Formula; Space group; System; Method; Result; measured
Ti₂ZrN₃; I4/mmm; -; MVS; computed band gap 0.00 eV; -
SnHgLi₂S₂Te₂; C2; +3.6% shear deformation between [010] and [001]; HSE; "computed lowest direct band-gap energy E_dir 1.878 eV; energy relative to the unstrained structure 2.324 meV/atom; σ_shear 0.743 GPa"; -
Rh3NiGa2; P-3m1; -2% uniaxial strain along [1-100]; r²SCAN; "D(E) averaged from about 0.2 eV below to about 0.2 eV above EF 0.469 states/eV per atom; spin polarization P close to the Fermi level -53.13 %; largest local spin magnetic moment μ_spin 0.982 μB; energy relative to the unstrained structure 4.230 meV/atom; σ (uniaxial, tension positive) -4.380 GPa"; -
Pt₃Cr; I4/mmm; ferromagnetic alignment; PBEsol+SOC; net magnetic moment μ 0.49 μB/atom; Cr0.25Pt0.75 (Pm-3m): saturation moment per atom 0.63 μB (spontaneous magnetization)